DFT results

Formula; Space group; Case; Theory; Remark; Result; lab value
AlGa2N3; Imm2; neutral vacant N site (VN) (next to 2 Al and 2 Ga), periodic cell with 30 atoms; optB86b-vdW; doubtful; "net spin magnetisation per cell 0.332 μB; largest local spin magnetic moment μ_spin 0.048 μB"; -
Co6TiSi5Ge; P-6m2; -; PET-OMat-S (machine-learned potential); -; "Voigt–Reuss–Hill shear modulus 125.9 GPa; polycrystalline Young's modulus (Hill) 311.8 GPa; maximum zone-centre vibrational frequency of the computational cell 483.4 cm⁻¹; ΔE_mix vs. P6/mmm TiCo6Ge6 and P6/mmm TiCo6Si6 7.897 meV atom⁻¹; ν_VRH 0.238; longitudinal acoustic velocity (polycrystalline average) 7.469 km/s"; -
Si3C; R3m; -; DFT-r2SCAN; -; E_form 0.28 eV atom⁻¹; -
MoWS2Se2; Cm; 2D sheet, 1 layer thick; DFT (LDA); -; electron affinity (EA) 4.25 eV; -
Li4Mg3Cd; R-3m; -; DFT-PBEsol; -; N(E) within ~0.4 eV of EF 0.376 states/eV per atom; -
Pd2PtIrSi4; Pm; -; DFT-r2SCAN; -; "lattice parameter along the a axis 5.533 Å; unit cell dimension b 3.520 Å; lattice constant c 6.043 Å"; -
β-copper(I) chloride; -; (10-10) slab, 13.2 Å thin film; DFT-PBE; -; "⟨dNN⟩ 2.294 Å; film thickness t from the outermost nuclear positions 11.28 Å; shortest interatomic distance 2.269 Å"; -
AlGaLi2O4; C2/m; neutral vacant Al site (VAl), periodic cell with 32 atoms; DFT-PBE; -; "calculated widest gap in the density of states around EF 4.528 eV; calculated HOMO-LUMO energy gap ΔEHL 0.000 eV"; -
Bi2O2BrCl; Imma; 2D sheet, N = 2 layers; PBE+D3(BJ); -; valence band maximum below the vacuum level 7.20 eV; -
3R-tungsten disulfide; R3m; 2D sheet, N = 5 layers; PBE0@PBE; -; calculated band gap Eg 2.08 eV; WS2 (R3m): optical gap = 1.95 eV (film, 1 layer, 295 K, micro-photoluminescence peak)
Al2Ga2N3P; Pmm2; neutral vacant Al site (VAl) (next to 2 N), periodic cell with 32 atoms; DFT (LDA); -; N(E) within ~0.4 eV of EF 0.123 states/eV per atom; -
alpha-VSr2O4; -; (001) slab, 6.3 Å thin film; DFT-r2SCAN; -; E_vac − EF 1.92 eV; -
Pb2SnSr; P4/mmm; -; DFT-PBE; -; bulk elastic modulus 37 GPa; -
PbSnO3; R3c; -; DFT-PBEsol; -; "lattice parameter along the a axis 5.775 Å; lattice constant c 14.09 Å"; -
WSeTe; R3m; sheet, 3 layers; DFT (LDA); doubtful; electron affinity (EA) 5.33 eV; -
Ti3HfN2; Amm2; (010) slab, 7.0 Å thin film; DFT-PBEsol; -; "⟨dNN⟩ 2.051 Å; film thickness t from the outermost nuclear positions 5.984 Å; shortest interatomic distance 1.984 Å"; -
In2ZrHf; P2_1/m; (010) slab, 10.2 Å thin film; DFT-PBEsol; -; E_vac − EF 3.91 eV; -
Al2NiCo; Pmma; (100) slab, 8.1 Å thin film; DFT-PBE; -; N(E) within ~0.2 eV of EF 0.471 states/eV per atom; -
hcp iron; -; (10-11) slab, 9.3 Å thin film; PET-OMAD-S (machine-learned potential); -; γ_surf 3.18 J/m²; Fe (Im-3m): mean surface energy = 1.95 J/m²
W4SeS7; -; neutral vacant S site (VS) (site 2 of 3) in a sheet, periodic cell with 36 atoms; DFT-PBEsol; -; "distance between the outermost atomic planes 3.322 Å; mean radial shift ⟨Δr⟩ of the defect's first neighbours (negative if inward) -0.020 Å; maximum host-atom displacement Δr_max 0.089 Å"; -
Zr5HfN6; P-6m2; substitutional B impurity at the N site (BN) (site 3 of 3), B doping level: 16.7%; DFT-r2SCAN; -; N(E) within ~0.4 eV of EF 0.343 states/eV per atom; -
Al2Cr3Ti3C4; P3m1; -; DFT-r2SCAN; -; "N(E) within ~0.4 eV of EF 0.402 states/eV per atom; near-EF spin polarization 29.49 %; largest local spin magnetic moment μ_spin 2.232 μB"; -
Ga3InS4; -; 2D sheet; DFT-PBEsol; doubtful; electron affinity (EA) 3.95 eV; -
Sb2Se2Te; R3m; 2D sheet, N = 3 layers; HSE03; doubtful; electron affinity (EA) 4.21 eV; -